{"compound": "(010) monoclinic Al2Cu surface", "space_group": "P21/m", "system": "8.4 Å thick layer", "method": "BEEF-vdW", "work function [eV]": 4.44}
{"compound": "orthorhombic WMoS3Se", "space_group": "Pmc21", "system": "atomically thin sheet, number of layers: 1", "method": "LDA", "remark": "doubtful: it includes the strain energy of another functional's geometry", "energy of formation [eV per atom]": -0.92}
{"compound": "monoclinic Ca3Au2Zn9", "space_group": "C2/m", "method": "mBEEF", "density of states within about 0.4 eV of the Fermi level [states/eV per atom]": 0.368}
{"compound": "Ca3Al2O6", "space_group": "I4/mmm", "system": "(101) surface, 10.8 Å film", "method": "HSE06", "ionization potential [eV]": 5.77}
{"compound": "BiSbSeTe2", "system": "P substituting for Sb in a sheet, 1 in 7", "method": "HSE12s", "remark": "doubtful", "ionization potential [eV]": 5.54}
{"compound": "scheelite-type BaWO4", "space_group": "I41/a", "system": "Ti substituting for Ba, 1 in 4", "method": "HSE06", "computed widest gap near the Fermi level [eV]": 3.410, "computed gap between filled and empty levels [eV]": 0.709, "net spin moment of the cell [μB]": 2, "largest spin moment on one atom [μB]": 1.191}
{"compound": "MnNi4Si5Ge", "space_group": "Cm", "method": "MACE-MPA-0 (machine-learned potential)", "volume [Å³ per atom]": 13.8}
{"compound": "orthorhombic InGa2As3", "space_group": "Pmm2", "system": "Pb at the Ga position (site 2 of 3), 1 out of 8", "method": "HSE06", "computed widest gap near the Fermi level [eV]": 0.267, "computed gap between filled and empty levels [eV]": 0.000}
{"compound": "monoclinic Sr2AuIn3", "space_group": "Cm", "system": "Cd at the In position (site 3 of 3), 1 out of 12", "method": "r²SCAN", "density of states within about 0.4 eV of the Fermi level [states/eV per atom]": 0.434}
{"compound": "orthorhombic Ag2La4HgSn", "space_group": "Pmmm", "system": "As at the Sn position, 1 out of 4", "method": "r²SCAN", "density of states within about 0.4 eV of the Fermi level [states/eV per atom]": 0.895}
{"compound": "trigonal Ba5V5O14", "space_group": "P-3m1", "method": "r²SCAN", "lattice constant a [Å]": 5.771, "lattice constant c [Å]": 12.04, "experiment": "a = 5.78, c = 11.897 Å (powder, Guinier XRD)"}
{"compound": "NiHfAs2", "system": "(100) film, about 10 Å thick (on the ordered crystal's own axes)", "method": "MS-B86bl", "work function [eV]": 4.29}